We ran PBEsol+DMFT on V(Fe)^× (next to 4 Fe and 4 Ni) in Fe9PtNi2 (P4/mmm) (supercell size: 24 atoms) and found that its largest lasting moment of a d shell in the paramagnet is 2.197 μB and its largest instantaneous moment of a d shell is 2.582 μB.
We ran SevenNet-0 (machine-learned potential) on Hf3ScAs2 (P-4m2) and found that its energy of mixing from Sc2As and Hf2As in the P4/nmm structure is 19.13 meV/atom.
When Co(Ti) in TiO2-II (Pbcn) (6.25% Co doping) is calculated with PBEsol (remark: doubtful), the theoretical widest gap near the Fermi level is 0.864 eV. In experiments on TiO2 (Pbcn), the optical gap is 3.18 eV (nanostructure, roughly, taken as an indirect gap, at an unstated temperature, by EELS and diffuse reflectance, on a nanocrystalline powder).
When a neutral In vacancy (site 3 of 4) in In7As5Sb2 (I-4m2) (28-atom cell, from the pure elements) is calculated with PET-MAD-S 1.6 (machine-learned potential), the formation energy is 2.77 eV.
When the (100) surface of Ag5Se2S (Imm2) (4.4 Å film) is calculated with LDA (remark: doubtful), the density of states within about 0.2 eV of the Fermi level is 0.322 states/eV per atom.
When the (11-20) surface of In2Al2P3As (P3m1) (6.1 Å film) is calculated with PBEsol, the electron affinity is 4.45 eV.
We ran r2SCAN+rVV10 on ScCu5 (P6/mmm) and found that its density of states within about 0.4 eV of the Fermi level is 0.533 states/eV per atom.
We ran r2SCAN+SOC on Cd(Au) in LaYAuSi3 (Fmmm) (on 1 of 4 sublattice sites) and found that its density of states within about 0.4 eV of the Fermi level is 0.332 states/eV per atom.
We ran PBEsol on LaCo3Rh2 (Cmmm) and found that its lattice constant a is 4.995 Å, its lattice constant b is 8.658 Å, its lattice constant c is 4.204 Å, its density is 9.525 g/cm³, its mean distance to the nearest neighbour is 2.580 Å and its mean distance from Co to its 8 nearest neighbours is 2.524 Å.
We ran r2SCAN+D3(BJ) on γ-Sr2GeSe4 and found that its theoretical widest gap near the Fermi level is 2.220 eV and its theoretical gap between filled and empty levels is 2.220 eV. In experiments on it, the band gap is 2.0 eV (optical).
When Eu(Y) in BaYF5 (C2/c) (on 1 of 4 sublattice sites) is calculated with PBE0 (remark: doubtful), the theoretical widest gap near the Fermi level is 6.172 eV.
When Pb(Al) (site 3 of 3) in NbRu6Al5 (C2/m) (on 1 of 10 sublattice sites) is calculated with r2SCAN+rVV10, the density of states within about 0.4 eV of the Fermi level is 0.576 states/eV per atom.
We ran LDA on Al2Si2TeSe (P2/m) and found that its volume is 24.5 Å³/atom.
We ran r2SCAN+D3(BJ) on Nb2Mo3Se10 (Cm) and found that its formation energy is -0.85 eV/atom.
When Ga(Ge) (next to 1 Ge and 3 Sn) in Sn2Ge3C (Cm) (on 1 of 18 sublattice sites) is calculated with HSE06, the density of states within about 0.4 eV of the Fermi level is 0.065 states/eV per atom.
We ran HSE06 on Sr8ZnBi5 (I-4) and found that its density of states within about 0.4 eV of the Fermi level is 0.349 states/eV per atom.
When Mn(Si) in Mg2SiO4 (P-3m1) (on 1 of 6 sublattice sites) is calculated with r2SCAN+rVV10, the net spin moment of the cell is 3 μB and the largest spin moment on one atom is 2.414 μB.
When the (100) surface of BaAuNiSn2 (P4/nmm) (9.4 Å film) is calculated with HISS+SOC, the work function is 3.78 eV.
When V(Ag)^× in Ag2PbMnCl6 (R-3) (supercell size: 30 atoms) is calculated with HSE06, the theoretical widest gap near the Fermi level is 3.780 eV, the theoretical gap between filled and empty levels is 0.000 eV, the net spin moment of the cell is 14 μB and the largest spin moment on one atom is 4.549 μB.
We ran r2SCAN+SOC on the (110) surface of BaPtPdAl2 (Cmme) (4.5 Å film) and found that its work function is 2.43 eV.
We ran HSE06 on CaTi2In4 (I4/mmm) and found that its volume is 22.1 Å³/atom.
When V(Ag)^× (8-fold site) in SrAg4 (I4/mmm) (supercell size: 25 atoms, chemical potential limit: Ag-rich) is calculated with PBEsol, the formation energy is 0.46 eV.
We ran MACE-MPA-0 (machine-learned potential) on CuAuAg3 (C2/c) and found that its volume is 16.9 Å³/atom.
When Sr5O4 (I4/m) is calculated with PBEsol, the lowest optical phonon at the zone centre (negative if imaginary) is 100.7 cm⁻¹.
We ran PBEsol+U on P(Zn) (4-fold site) in ordered inverse spinel Zn2TiO4 (on 1 of 8 sublattice sites) and found that its net spin moment of the cell is 1 μB and its largest spin moment on one atom is 0.452 μB.
When the (110) surface of Sc3Ir2Cu (P4/mmm) (6.7 Å film) is calculated with PBEsol, the work function is 3.95 eV.
When Bi(Pt) (site 3 of 3) in tetragonal Pt3Al (P4/mbm) (on 1 of 24 sublattice sites) is calculated with vdW-DF3-opt2 (remark: doubtful: it includes the strain energy of another functional's geometry), the substitution energy is 1.50 eV.
When Ga substituting for Cd in CdSiP2 (I-42d) (10% Ga) is calculated with MVS, the theoretical widest gap near the Fermi level is 1.700 eV and the theoretical gap between filled and empty levels is 0.000 eV. Experiment gives undoped CdSiP2 (I-42d) a band gap of 2.2 eV.
We ran HSE06 on TaRuRhGa (I-4m2) and found that its density of states within about 0.2 eV of the Fermi level is 0.217 states/eV per atom and its mean Fermi velocity is 7.935 10⁵ m/s.
When Cu(Rh) in RhPd7 (Fm-3m) (on 1 of 4 sublattice sites) is calculated with PBEsol, the substitution energy is -0.27 eV.
We ran HSE06 on V(H)^× (1-fold site) in Cs2CaH4 (I4/mmm) (35-atom supercell, referenced to the pure elements) (remark: doubtful: it includes the strain energy of another functional's geometry) and found that its formation energy is 1.09 eV.
We ran PET-OMAD-S (machine-learned potential) on Sc substituting for Ca in Ca4AlSn3 (C2/c) (1 in 16) and found that its substitution energy is 0.33 eV.